Calculated properties

rhombohedral GaAlP2 (space group R3m) by GFN1-xTB (tight binding) → mean atomic volume 22 Å3/atom
Mo5Ni (space group Cmmm), at 7.5 GPa by PET-OMat-S (machine-learned potential) → mean atomic volume 15 Å3/atom
rhombohedral ScGaN2 (space group R-3m) by PET-MAD-S 1.6 (machine-learned potential) → mean atomic volume 10 Å3/atom
face-centered cubic Ti by revPBE → mean atomic volume 18 Å3/atom [expt.: Ti (P63/mmc): volume 17.64 Å³/atom (diffraction)]
rhombohedral LuV (space group R-3m) by MACE-MPA-0 (machine-learned potential) (remark: not the ground state) → mean atomic volume 22 Å3/atom
tetragonal CsPb2Cl5 (space group I4/mcm) by PET-OMat-S (machine-learned potential) → mean atomic volume 33 Å3/atom [expt.: volume 30.19 Å³/atom (223 K, diffraction)]
RuCo2NiSi8 (space group P2/m), -2.4% biaxial strain in the (100) plane by SevenNet-l3i5 (machine-learned potential) → mean atomic volume 13 Å3/atom
Hg3Zn3STe5 (space group P3m1) by r²SCAN → mean atomic volume 30 Å3/atom
D023 ZrAl3 (space group I4/mmm), at 2.5 GPa by r²SCAN → mean atomic volume 17 Å3/atom [expt.: ZrAl3 (I4/mmm) at ambient pressure: volume 17.34 Å³/atom (diffraction)]
tetragonal Au2ZnSnSe4 (space group I-42m) by MACE-MPA-0 (machine-learned potential) → mean atomic volume 27 Å3/atom
cubic CaTaO3 (space group Pm-3m), -1.5% uniaxial strain along [110] by SevenNet-l3i5 (machine-learned potential) → mean atomic volume 13 Å3/atom
rhombohedral Sc3PO7 (space group R3m) by MACE-MPA-0 (machine-learned potential) → mean atomic volume 13 Å3/atom
rhombohedral GeSi2C2 (space group R3m) by GFN1-xTB (tight binding) (remark: doubtful: it relaxed to a cell whose proportions differ from the given one's by over 8%) → mean atomic volume 14 Å3/atom
orthorhombic HfZr3Se8 (space group Cmmm) by MACE-MPA-0 (machine-learned potential) → mean atomic volume 23 Å3/atom
monoclinic ZrS2 (space group P21/c), -2.4% biaxial strain in the (001) plane by GFN1-xTB (tight binding) → mean atomic volume 21 Å3/atom
body-centered cubic Al by PET-MAD-S 1.6 (machine-learned potential) → mean atomic volume 16 Å3/atom [expt.: Al (Fm-3m): volume 16.41 Å³/atom (diffraction)]
CdCuO2 (space group P-4m2) by PBE → mean atomic volume 12 Å3/atom
monoclinic CaMn2Si4O12 (space group C2) by r²SCAN → mean atomic volume 11 Å3/atom
cubic CeNi4Cd (space group F-43m), -0.75% uniaxial strain along [001] by PET-OMat-S (machine-learned potential) → mean atomic volume 15 Å3/atom [expt.: unstrained CeNi4Cd (F-43m): volume 14.72 Å³/atom (diffraction)]
MnP-type PtGe (space group Pnma), +0.75% biaxial strain in the (001) plane by PET-OMat-S (machine-learned potential) → mean atomic volume 17 Å3/atom [expt.: unstrained PtGe (Pnma): volume 16.14 Å³/atom (diffraction)]
orthorhombic ZrTi3Si4 (space group Pmm2) by SevenNet-l3i5 (machine-learned potential) (remark: doubtful: it relaxed to a cell whose proportions differ from the given one's by over 8%) → mean atomic volume 16 Å3/atom
tetragonal BaPbTi2O6 (space group P4/mmm) by PBE → mean atomic volume 13 Å3/atom
wurtzite ZnTe (space group P63mc), -3% uniaxial strain along [0001] by r²SCAN → mean atomic volume 28 Å3/atom [expt.: unstrained ZnTe (P63mc): volume 27.59 Å³/atom (diffraction)]
rutile-type ZnF2 by PET-OMAD-S (machine-learned potential) → mean atomic volume 12 Å3/atom [expt.: volume 11.55 Å³/atom (diffraction)]